| Compound | Symmetry | Functional | Remark | Result | experimental value |
|---|---|---|---|---|---|
| BN | P-6m2, No. 187 | r²SCAN | - | enthalpy of formation -1.17 eV atom⁻¹ | BN (P63/mmc): formation enthalpy = -250 kJ/mol (298 K, NIST-JANAF thermochemical tables) |
| AcSiI | P-3m1, No. 164 | optB86b-vdW | - | theoretical bandgap 0.00 eV | - |
| NiUO4 | Imma | r²SCAN+U | - | mean atomic volume 12.1 Å^3/atom | - |
| Mn3GeN | I4/mcm, No. 140 | r²SCAN | - | maximum local magnetic moment 3.24 μ_B; μ_0M_s 0.60 T; Fermi-level spin polarization magnitude 24 %; min(E_non-FM) − EFM -220 meV per magnetic atom | saturation moment per atom = 0.158 μB (T4 tetragonal, approximate, extrapolated to 0 K and infinite field) |
| FeRuO(PO4) | C2/c | r²SCAN+U | - | maximum local magnetic moment 3.54 μ_B; μ_0M_s 0.00 T; min(E_non-FM) − EFM -42 meV per magnetic atom | - |
| rhombohedral LiNbO3 | R3c, No. 161 | r²SCAN | - | bulk modulus 116 GPa | bulk modulus = 112 GPa |
| Ca3Al6(BO3)8 | R32 | r²SCAN | - | mass density 2.83 g/cm³; cohesive energy (E_coh) 6.52 eV atom⁻¹ | - |
| InOCl | Pmmn, No. 59 | vdW-DF3-opt2 | - | theoretical difference between the minimum direct gap and the fundamental band gap of the freestanding monolayer 0.22 eV; depth of the highest occupied state below the vacuum level in an isolated layer 7.89 eV; vacuum level difference across the freestanding monolayer 0.00 eV; theoretical band gap increase from bulk to freestanding monolayer 0.33 eV; net sheet magnetisation of a free-standing layer 0 μB per nm² | - |
| CdIn2SnSe4 | I-42m, No. 121 | r²SCAN+rVV10 | - | enthalpy of formation -0.46 eV atom⁻¹ | - |
| RbGdF4 | P4/mmm, No. 123 | r²SCAN | the magnetic order is undecided | maximum local magnetic moment 6.89 μ_B; μ_0M_s 0.81 T; min(E_non-FM) − EFM 0.0 meV per magnetic atom | - |
| TlMnIO6 | P312, No. 149 | r²SCAN | - | rigidity modulus 29 GPa; elastic modulus 75 GPa | - |
| Mn2WSi | Fm-3m | PBE | - | enthalpy of formation -0.26 eV atom⁻¹ | - |
| EuF2 | P-62m, No. 189 | r²SCAN | - | mass density 7.22 g/cm³; decomposition energy (negative if stable) 10 meV per atom; cohesive energy (E_coh) 5.39 eV atom⁻¹ | EuF2 (cubic, Fm-3m): density = 6.5 g/cm³ |
| TaV2Si | P4_2/mmc, No. 131 | r²SCAN | - | enthalpy of formation -0.36 eV atom⁻¹ | - |
| Sc2Mo2AlC3 | P6_3/mmc, No. 194 | r²SCAN | - | mean atomic volume 12.8 Å^3/atom | - |
| Hg3FeF6 | R-3, No. 148 | r²SCAN+U | - | enthalpy of formation -1.78 eV atom⁻¹ | - |